Simulation summary

DFT-r2SCAN gives calcium tungsten oxide (CaWO4) (C2/m) a V/N of 16.8 Å³/atom. In experiments on CaWO4 (I41/a), the volume is 13.02 Å³/atom (298 K, diffraction). r2SCAN+rVV10 predicts that ordered In2Zr0.5Ti0.5Se5 (P1) has a V/N of 26.1 Å³/atom. r2SCAN+rVV10 gives SrY3Te4 (R3m) a V/N of 30.8 Å³/atom. DFT-HSE06 gives NbIrSi (F-43m) a V/N of 17.1 Å³/atom. When NbIrSi (Pnma) is measured, the volume is 14.76 Å³/atom (diffraction). r2SCAN+rVV10 predicts that Ba2SnBi2 (Immm) has a V/N of 37.6 Å³/atom. DFT-r2SCAN gives MnPd7 (Fm-3m) a V/N of 14.9 Å³/atom. r2SCAN+U predicts that Cu4Hf3O8 (R-3m) has a V/N of 14.0 Å³/atom. DFT-r2SCAN predicts that In7SnO12 (R-3) has a V/N of 12.9 Å³/atom. r2SCAN+rVV10 gives NaInCl2 (R-3m) a V/N of 26.0 Å³/atom. DFT-r2SCAN gives barium zinc fluoride (BaZnF4) (Cmc21) a V/N of 14.8 Å³/atom. Measurements on it find a volume of 14.83 Å³/atom (150 K, diffraction). PBE0 predicts that hafnium dioxide (HfO2) (Pnma) has a V/N of 14.2 Å³/atom. Experiment gives HfO2 (P21/c) a volume of 11.53 Å³/atom (diffraction). r2SCAN+rVV10 predicts that HfNS (P-3m1) has a V/N of 15.4 Å³/atom. rev-vdW-DF2 gives Y2Sb2B3N3Te6 (P3) a V/N of 25.1 Å³/atom. r2SCANh gives AuGaS2 (Fdd2) a V/N of 22.0 Å³/atom. DFT-r2SCAN predicts that Ag7O8(SO4) (F-43m) has a V/N of 12.4 Å³/atom. DFT-r2SCAN predicts that BaLa4O6 (Cmcm) has a V/N of 17.9 Å³/atom.